First-principles data

crystal, symmetry, case, theory, remark, highest zone-center phonon [cm⁻¹], lab value
monoclinic HfV₂IrO₈, C2/m, -, PET-OMat-S (machine-learned potential), without LO-TO splitting, 752, -
hexagonal KSnPBr₂, P6̄m2, -, DFT (r2SCAN), without LO-TO splitting, 352, -
hexagonal AlBN₂, P6̄m2, at 1.5 GPa, PET-MAD-S 1.6+D3(BJ) (machine-learned potential), without LO-TO splitting, 1272, -
fluorite-type CoSi₂, -, "+2.4% uniaxial strain along [111], other dimensions held", GFN1-xTB (tight binding), without LO-TO splitting, 316, -
trigonal MgZnO₂, P3m1, +1% biaxial strain in the (11-20) plane, MACE-MPA-0 (machine-learned potential), without LO-TO splitting, 501, -
hexagonal AuCNS, P6₃mc, -, DFT (PBE), without LO-TO splitting, 2150, -
tetragonal In₅P₄Sb, I4̄, -, GFN1-xTB (tight binding), without LO-TO splitting, 345, -
Zn2SSe, R3m, -, DFT (PBEsol), without LO-TO splitting, 330, -
hexagonal CoSe, P6₃/mmc, at 2 GPa, DFT (PBEsol), without LO-TO splitting, 259, -
Ge3S2Se, P-3m1, -, DFT (PBEsol), without LO-TO splitting, 253, -
In4S5Se, C2, -0.5% uniaxial strain along [100], DFT-LDA, without LO-TO splitting, 338, -
MoSe₂, -, sheet, DFT (PBEsol), without LO-TO splitting, 356, -
Na3Hg, Fm-3m, at 3 GPa, DFT (PBEsol), without LO-TO splitting, 180, -
rhombohedral SnCdSSe, R3m, on the lattice of SnGeSSe, DFT (PBEsol), doubtful: it relaxed to a cell whose proportions differ from the given one's by over 8%; without LO-TO splitting, 195, -
PtZnAl, F-43m, -, DFT (PBEsol), without LO-TO splitting, 263, -
Y3Sc2GaN6, Cm, -, SevenNet-0 (machine-learned potential), without LO-TO splitting, 608, -
orthorhombic ZrTiO₄, Cmmm, "+1.5% uniaxial strain along [001], other dimensions held", DFT (PBE), without LO-TO splitting, 747, "unstrained ZrTiO4 (alloy, Pbcn): highest zone-centre phonon 799 cm⁻¹ (Raman spectroscopy)"
α-Ti, P63/mmc, +1.5% uniaxial strain along [0001], DFT (PBEsol), without LO-TO splitting, 180, -
rhombohedral GaAs, R3̄m, -, PBE+D3(BJ), without LO-TO splitting, 278, GaAs (F-43m): highest zone-centre phonon 269 cm⁻¹ (far-infrared ellipsometry)
rhombohedral Cu₄SnBi₁₀, R3m, -, DFT-LDA, doubtful: the cell's symmetry or starting geometry may have kept it from a lower structure; without LO-TO splitting, 196, -
InAlPBi, Pm, -, PET-OMAD-S+D3(BJ) (machine-learned potential), without LO-TO splitting, 379, -
hexagonal Co₄AlSi, P6̄m2, -, SevenNet-0 (machine-learned potential), without LO-TO splitting, 390, -
trigonal InGa₂As₃, P3m1, "+1.6% biaxial strain in the (10-10) plane, other dimensions held", GFN1-xTB (tight binding), without LO-TO splitting, 231, -
orthorhombic P₂WO₆, Cmce, -, DFT-LDA, without LO-TO splitting, 1044, -